Calculated properties

Calculations on NbP (I4_1md) with rev-vdW-DF2 yield an arithmetic mean of the Voigt and Reuss shear moduli of 109.5 GPa, a Hill-averaged Young's modulus of 275.2 GPa, a C11 of 329.0 GPa, a C12 of 149.0 GPa, a C13 of 123.9 GPa and a C33 of 264.7 GPa. In experiments on it, the C11 is 350 GPa (tetragonal non-centrosymmetric, single crystal, 77 K, ultrasound pulse-echo) and the C33 is 280 GPa (tetragonal, 1.8 K, ultrasound pulse-echo with density). Calculations on SrCu5Te6 (C2/m) with AM05 (remark: doubtful: it includes the strain energy of another functional's geometry) yield an E_form of -0.07 eV/atom. With HSE, we obtain for MgCo4Zn3 (P4/mmm) a total magnetic moment per atom of 0.88 Bohr magnetons per atom. Calculations on reidite (ZrSiO4) (I4_1/a) (+1.5% biaxial (110) strain at constant perpendicular cell length) with HSE yield a calculated band-gap energy of 5.90 eV. Experimentally, unstrained ZrSiO4 (I41/amd) has a band gap of 7.1 eV (estimate from synchrotron-excited luminescence spectra). Calculations on Cd2HgZnS4 (Pm) with HSE06@PBE yield a calculated band-gap energy of 1.72 eV. With r²SCAN, we obtain for V2MoSn (Ama2) ((010) biaxial strain, ε = +1.5%) a distance from tin to the furthest atom in its first coordination sphere of 2.841 Å and a strain perpendicular to the (010) plane of -1.393 %. Calculations on Fe2PdPtTe8 (C2/m) (+2% biaxial strain in the (001) plane) with PBEsol+SOC yield a calculated band-gap energy of 0.00 eV. With HSE, we obtain for PtS (Fm-3m) (remark: doubtful: it includes the strain energy of another functional's geometry) a total-energy difference E − E_P42/mmc of 642.2 meV atom⁻¹. With r²SCAN, we obtain for Sc2NaAgTe4 (Ima2) (remark: doubtful) an electron effective mass of 0.64 m_0. With HSE, we obtain for C10H10FeN4O10 (P-1) (3 GPa) an electron effective mass of 2.41 m_0. With rVV10, we obtain for C4H8N2O2Se (P-1) a calculated band-gap energy of 2.17 eV. Calculations on H2CdF4 (C2/m) with TASK yield a hole eff. mass (directional harmonic avg.) of 2.558 m_0. With HSE, we obtain for K5AgO2Se (P4/mmm) a calculated lowest direct band-gap energy E_dir of 2.833 eV and a hole eff. mass (directional harmonic avg.) of 1.962 m_0. With PET-OMat-S+D3(BJ) (machine-learned potential), we obtain for C2H9N4Te4P (Cc) (2.5 GPa) (remark: without LO-TO splitting) a highest optical phonon frequency at Γ of 3395 1/cm. With DFT-LDA, we obtain for RuCoIr6 (P4/mmm) (2.5 GPa) a calculated band-gap energy of 0.00 eV. Calculations on Ba2Si3O8 (P2_1) ((001) biaxial strain, ε = +0.75%) with r²SCAN yield an electron effective mass of 0.47 m_0. Calculations on MnFe2Co4Pt2 (P3m1) ((0001) biaxial strain, ε = -1%) with GGA-PBEsol yield a total magnetic moment per atom of 1.35 Bohr magnetons per atom. With GFN1-xTB (tight binding), we obtain for Ir8Pt (I4/mmm) a bulk elastic modulus of 192 GPa. With r²SCAN, we obtain for Cs2RbFeF6 (I4/m) (magnetic moments reversed on every other (001) plane) a largest local spin magnetic moment μ_spin of 4.265 μ_B. Calculations on TiNiCu2 (P4/nmm) with r²SCAN yield a density of electronic states g(E) within roughly 0.2 eV on either side of the Fermi level of 0.453 states/eV per atom. Calculations on Ga2B2As3Sb (P3m1) with r²SCAN yield a crystallographic density D_x of 5.464 g cm⁻³, an average nearest-neighbor distance of 2.240 Å, an a of 3.741 Å, a unit cell dimension c of 12.73 Å and a ⟨d⟩ from the B site to its 4 NNs of 2.213 Å. With MACE-MPA-0 (machine-learned potential), we obtain for Ba2BiPbS6 (P4/mmm) (remark: without LO-TO splitting) a highest optical phonon frequency at Γ of 275 1/cm. With SCAN, we obtain for SrCaCu2As2 (P-3m1) (remark: doubtful: it includes the strain energy of another functional's geometry) an E_form of -0.91 eV/atom. Calculations on Ge3Bi2Te6 (R3m) with HSE12 yield a density of electronic states g(E) within roughly 0.4 eV on either side of the Fermi level of 0.167 states/eV per atom.